UTe2Br2 (C2/m, no. 12)
functional: r2SCAN+rVV10
mean atomic volume: 34.0 A^3/atom

Y2In2Al (C2/m)
functional: r²SCAN
mean atomic volume: 25.2 A^3/atom

Y4Pt (I4/m)
functional: r²SCAN
mean atomic volume: 28.6 A^3/atom

Rb3TiF8 (Cmcm, no. 63)
functional: r²SCAN
mean atomic volume: 18.9 A^3/atom

Mg4AgGa (C2/m, no. 12)
functional: r²SCAN
mean atomic volume: 19.8 A^3/atom

YbNiAl (P-62m, no. 189)
functional: r²SCAN
mean atomic volume: 17.5 A^3/atom

Rb2Au2TeSe (Amm2, no. 38)
functional: r2SCAN+rVV10
mean atomic volume: 34.0 A^3/atom

La8Ru3Ir2 (C2/m, no. 12)
functional: r²SCAN
mean atomic volume: 30.1 A^3/atom

Sr2NiRh3Sb4 (P-4m2, no. 115)
functional: r²SCAN
mean atomic volume: 21.9 A^3/atom

YRu (P6_3/mmc, no. 194)
functional: r²SCAN
mean atomic volume: 23.0 A^3/atom

Ca2AgAl7 (P-4m2, no. 115)
functional: r²SCAN
mean atomic volume: 20.8 A^3/atom

BaHf4S8 (R-3m, no. 166)
functional: r2SCAN+rVV10
mean atomic volume: 26.0 A^3/atom

CaCu2Zn2 (I4/mmm, no. 139)
functional: r²SCAN
mean atomic volume: 17.4 A^3/atom

NaBaTaS4 (P21/c)
functional: r2SCAN+rVV10
mean atomic volume: 26.3 A^3/atom

HfTaMo (Amm2, no. 38)
functional: r²SCAN
mean atomic volume: 18.8 A^3/atom

C7H14Cl2N6OS2 (P-1, no. 2)
functional: r2SCAN+rVV10
mean atomic volume: 10.5 A^3/atom

Ba2Rh2Sn3 (C2/m, no. 12)
functional: r²SCAN
mean atomic volume: 26.6 A^3/atom

Rb2Sc2SnS6 (C2/m)
functional: r2SCAN+rVV10
mean atomic volume: 25.9 A^3/atom

Nb3Ge (P42/n)
functional: r²SCAN
mean atomic volume: 17.5 A^3/atom
experiment: Nb3Ge (Pm-3n): volume = 17.25 Å³/atom (diffraction)

BaIr2Si2 (I4/mmm, no. 139)
functional: r²SCAN
mean atomic volume: 20.5 A^3/atom

NbIrSi (Pnma, no. 62)
functional: r²SCAN
mean atomic volume: 14.8 A^3/atom
experiment: volume = 14.76 Å³/atom (diffraction)

Ti4Ru3Pd (Pmmm, no. 47)
functional: r²SCAN
mean atomic volume: 14.7 A^3/atom

HfNb5Mo6 (Immm, no. 71)
functional: r²SCAN
mean atomic volume: 16.9 A^3/atom

Sr4GaBi (C2/c, no. 15)
functional: r²SCAN
mean atomic volume: 40.3 A^3/atom

CaAu3In3 (Pmmn)
functional: r²SCAN
mean atomic volume: 22.9 A^3/atom

Na14Cd2O9 (P-3, no. 147)
functional: r²SCAN
mean atomic volume: 14.7 A^3/atom

Sc2Ni2Rh4C (I4/mmm)
functional: r²SCAN
mean atomic volume: 13.2 A^3/atom

NaTbIn2Cl6 (P2_1/c, no. 14)
functional: r2SCAN+rVV10
mean atomic volume: 27.9 A^3/atom

KIBrF (R3m, no. 160)
functional: r2SCAN+rVV10
mean atomic volume: 32.1 A^3/atom

PdCuZnAl (P4mm, no. 99)
functional: r²SCAN
mean atomic volume: 13.4 A^3/atom

YMgNiZn (F-43m, no. 216)
functional: r²SCAN
mean atomic volume: 18.1 A^3/atom

CaGe(SO4)3 (R3c, no. 161)
functional: r²SCAN
mean atomic volume: 13.4 A^3/atom